First-principles data

* orthorhombic NaBSe₂ [Amm2]: GGA-PBE (remark: doubtful: the gap is so narrow that the bands may be crossed or inverted) theoretical bandgap energy 0.1 eV
* trigonal AlBN₂ [P3m1], at 10 GPa: GGA-PBE static εr 9
* cubic CuInIr₄O₈ [F4̄3m], uniaxially strained by +2.4% along [110]: MACE-MPA-0 (machine-learned potential) volume 12 Å³/atom
* monoclinic InSc₃O₆ [Pm]: rSCAN theoretical bandgap energy 3.3 eV
* Sb₂Te₃, two-dimensional crystal, biaxial strain ε∥ = +2%: r²SCAN (remark: without LO-TO splitting) top zone-centre optical mode 167 cm-1
* monoclinic InBAlN₃ [P2₁], uniaxially strained by -1.2% along [010]: revTPSS theoretical lowest direct bandgap 2.508 eV
* trigonal ordered In₀.₅Ga₀.₅Se₀.₇₅Te₀.₂₅ [P3m1], +1% isotropic strain within the (0001) plane: PBE+D3(BJ) perpendicular strain ε⊥ along the (0001) normal -0.682 %
* InGaSe2 [R3m]: PBE+D3(BJ) (remark: without LO-TO splitting) top zone-centre optical mode 263 cm-1
* trigonal Cd₃Hg₃S₅Se [P3m1], -3% biaxial strain parallel to (0001), zero out-of-plane strain: r²SCAN average nearest-neighbor distance 2.515 Å, shortest S–X distance (X in the first shell) 2.496 Å, first-shell S bond distance (max.) 2.526 Å
* rhombohedral Li₂NbOsO₆ [R3], -0.8% isotropic strain within the (0001) plane: GGA-PBEsol (remark: doubtful) volume 10 Å³/atom
* NaCl-type SnS: GGA-PBEsol volume 24 Å³/atom; vs experiment: volume = 24.39 Å³/atom (diffraction)
* monoclinic Hf₃TaTi₄Si₈ [Pm]: r2SCAN+SOC (remark: doubtful: the average over energy may be far from the value at the Fermi level itself, and can even change the other way) density of states N(E) averaged over approximately EF ± 0.4 eV 0.333 states/eV per atom
* ZrCr2MoN4 [P3m1]: r²SCAN (remark: not the ground state) ρ 7.072 g/cm^3, average nearest-neighbor distance 2.138 Å, cell length a 2.958 Å, length of lattice vector c 10.76 Å, average Cr-site bond length (6 nearest neighbors) 2.104 Å
* rhombohedral LiBiO₃ [R3̄c], -2% isotropic strain within the (0001) plane: GGA-PBE volume 12 Å³/atom
* cubic ordered Cd₀.₂₅Hg₀.₇₅Se [P4̄3m]: DFT-LDA volume 28 Å³/atom
* tetragonal MgCr₂O₄ [I4₁/amd], +3% biaxial strain parallel to (001), zero out-of-plane strain: mBJ electron effective mass 1.83 m0
* monoclinic KYAg₈ [C2/m]: GGA-PBE volume 23 Å³/atom
* hexagonal Co₂AgCu [P6̄m2]: EAM (force field) C44 41.32 GPa, Hill-averaged Poisson ratio 0.357, vL (polycrystal) 4.655 km/s, polycrystalline transverse sound velocity 2.194 km/s, θD from elastic constants 312.4 K
* cubic Li₆AsPO₈ [P23]: vdW-DF formation enthalpy -2.2 eV/atom
* tetragonal ordered InP₀.₅As₀.₅ [P4̄m2], -1.5% isotropic strain within the (001) plane: GGA-PBE perpendicular strain ε⊥ along the (001) normal 1.580 %
* hcp Ru [P6₃/mmc], -1% isotropic strain within the (0001) plane: r²SCAN density of states N(E) averaged over approximately EF ± 0.2 eV 0.767 states/eV per atom, Fermi-surface average of vF 6.904 10⁵ m/s
* Ag2LiScCl6 [Fm-3m]: MS2 directionally averaged hole effective mass (harmonic mean) 1.392 m0
* orthorhombic InGaAlSb₃ [Imm2]: PET-OMAD-S (machine-learned potential) formation enthalpy -0.1 eV/atom
* rhombohedral B₂NP [R3m], +1.6% biaxial strain parallel to (112̄0), zero out-of-plane strain: DFT-LDA E_strain 8.201 meV per atom, avg. in-plane stress (+ = tension) 9.259 GPa
* YbMn2SbBi [P3m1], -0.8% uniaxial strain along [0001]: GGA-PBEsol (remark: doubtful) density of states N(E) averaged over approximately EF ± 0.2 eV 0.251 states/eV per atom
* cubic YbSe [Fm3̄m], constrained to the YbS lattice: r2SCAN0 theoretical lowest direct bandgap 1.654 eV
* rhombohedral C [R3̄m], -1.2% isotropic strain within the (0001) plane: rev-vdW-DF2 volume 9 Å³/atom; vs experiment: unstrained C (Fd-3m): volume = 5.67 Å³/atom (293 K, diffraction)
* SrHfSb2Te2 [P4mm], -0.75% biaxial strain in the (100) plane: PET-OMAD-S+D3(BJ) (machine-learned potential) lowest zone-center optical phonon frequency (negative if imaginary) 57.96 cm-1
* tetragonal VNbO₄ [I4̄m2], AFM stacking of FM (110) layers: PBE+rVV10L largest local magnetic moment (spin contribution) 1.393 μ_B
* monoclinic In₂GaAl₃N₆ [Cm], uniaxially strained by +1.6% along [010]: GGA-PBEsol cell length a 11.88 Å, b-axis lattice constant 3.301 Å, length of lattice vector c 7.766 Å, ρ 5.243 g/cm^3, average nearest-neighbor distance 1.944 Å, shortest In–X distance (X in the first shell) 2.088 Å
* ZrSn₃S₈, two-dimensional crystal, biaxial strain ε∥ = +2.4%: r²SCAN E_vac − E_VBM 7.1 eV
* hexagonal Rb3Sb [P63/mmc], -1.2% biaxial strain in the (0001) plane: GGA-PBEsol volume 47 Å³/atom